According to MS2, W$_{2}$SSe$_{3}$ (space group P3m1, trigonal) has a calculated energy gap of 0.9 eV.

At the HSEsol level, CdZnS2 (space group P3m1) (+2% uniaxial strain along [0001]) shows a calculated energy gap of 2.2 eV.

According to AM05, Sn2GeSiO6 (space group R3) has a calculated energy gap of 2.1 eV.

At the HSE06@PBE level, Mg6CdZnS8 (space group Cmmm) shows a calculated energy gap of 2.0 eV.

According to GGA-PBEsol, a sheet of As has a calculated energy gap of 0.3 eV.

According to DFT-LDA, Rb2AgInCl6 double perovskite (space group Fm-3m) has a calculated energy gap of 0.7 eV.

According to GLLB-SC, Hf$_{3}$GeO$_{8}$ (space group P2/m, monoclinic) (under 3 GPa pressure) has a calculated energy gap of 4.9 eV.

At the RPBE+SOC level, Ga$_{3}$N$_{2}$P (space group P6$_{3}$mc, hexagonal) (under 6 GPa pressure) shows a calculated energy gap of 0.0 eV.

According to GGA-PBE, SnSi$_{2}$ (space group Cm, monoclinic) (+3.6% axial strain in the [100] direction) has a calculated energy gap of 0.0 eV.

According to GGA-PBE, Al2Cu (space group P-3m1) (+4.5% biaxial strain in the (11-20) plane, other dimensions held) has a calculated energy gap of 0.0 eV. Measurements on unstrained Al2Cu (Al2Cu type, I4/mcm) find a band gap of 0 eV (a metal, no gap).

At the GGA-PBE level, Ca$_{3}$SiGe$_{5}$ (space group R3, rhombohedral) shows a calculated energy gap of 0.0 eV.

According to HSE, WPb$_{3}$S$_{6}$ (space group Fm$\bar{3}$m, cubic) (in the unit cell of Ba$_{3}$WS$_{6}$) has a calculated energy gap of 0.3 eV.

According to HSE06@PBE, cubic AlKO$_{2}$ (in the unit cell of RbAlO$_{2}$) has a calculated energy gap of 4.4 eV.

According to HSE06@PBE, Si2N2O (space group Cmc21) (at 5 GPa) has a calculated energy gap of 6.7 eV.

According to GGA-PBEsol, ScInN$_{2}$ (space group P3m1, trigonal) (+2% axial strain in the [1$\bar{1}$00] direction) has a calculated energy gap of 1.3 eV.

At the HSE06@PBE level, Zr$_{3}$GeO$_{8}$ (space group I$\bar{4}$2m, tetragonal) ((001)-plane biaxial strain: +2.4%, cell clamped out of plane) shows a calculated energy gap of 5.9 eV.

According to GGA-PBE, VPrO$_{2}$S (space group P4/mmm, tetragonal) has a calculated energy gap of 0.0 eV.

According to PBE+D3, 2H-SnS2 (space group P-3m1) has a calculated energy gap of 1.0 eV. In experiments on SnS2 (P-3m1), the band gap is 2.3 eV (hexagonal).

At the GGA-PBE level, HFeSe2 (space group Pnnm) (+2% biaxial strain in the (001) plane) shows a calculated energy gap of 0.0 eV.

At the GGA-PBE level, ScFe3Pt3P4 (space group Amm2) (spins alternating (001) planes) shows a calculated energy gap of 0.0 eV.

According to LDA (VWN), PtPdSe4 (space group P21/c) (remark: doubtful: the gap is so narrow that the bands may be crossed or inverted) has a calculated energy gap of 0.1 eV.

According to LAK, a sheet of HSnPO$_{3}$ has a calculated energy gap of 4.4 eV.

According to PBE0@PBE, Zn$_{3}$MgO$_{4}$ (space group Amm2, orthorhombic) (-1.2% equibiaxial strain in (010)) has a calculated energy gap of 3.9 eV. Experiment gives Mg0.25Zn0.75O (alloy, wurtzite, P63mc) a band gap of 3.8 eV (film, 300 K, optical absorption).

At the HSE level, WMoO6 (space group Amm2) shows a calculated energy gap of 2.7 eV.

According to vdW-DF-C09, WTaC$_{2}$ (space group R$\bar{3}$m, rhombohedral) has a calculated energy gap of 0.0 eV.

At the HSE06@PBE level, a sheet of GaIn$_{3}$Se$_{3}$S (both in-plane lattice constants changed by -0.75%) shows a calculated energy gap of 2.6 eV.

According to HSE, ZrS$_{2}$ (space group Pca2$_{1}$, orthorhombic) has a calculated energy gap of 1.7 eV. In the lab, ZrS2 (phase not stated) shows a band gap of 1.68 eV (single crystal, 298 K, indirect, E perpendicular to c, optical transmission).

According to GGA-PBE, Cu$_{3}$SbTe$_{4}$ (space group R3m, rhombohedral) (under 1.5 GPa pressure) has a calculated energy gap of 0.0 eV.

At the DFT-LDA level, SnReS4 (space group P-6m2) (+3% uniaxial strain along [1-100]) shows a calculated energy gap of 0.0 eV.

According to GLLB-SC, ScN (space group P6$_{3}$/mmc, hexagonal) has a calculated energy gap of 1.8 eV. As measured, ScN (Fm-3m) has a band gap of 0.9 eV.

According to PBE0@PBE, ZnHgCd$_{2}$S$_{4}$ (space group P3m1, trigonal) (P3m1 ordered phase, 30% dissimilar pairs) has a calculated energy gap of 2.3 eV.

At the PBE+D3(BJ) level, As$_{4}$S$_{3}$Se$_{3}$ (space group Cm, monoclinic) shows a calculated energy gap of 0.8 eV. In experiments on As4S3Se3 (amorphous), the optical gap is 2.0 eV.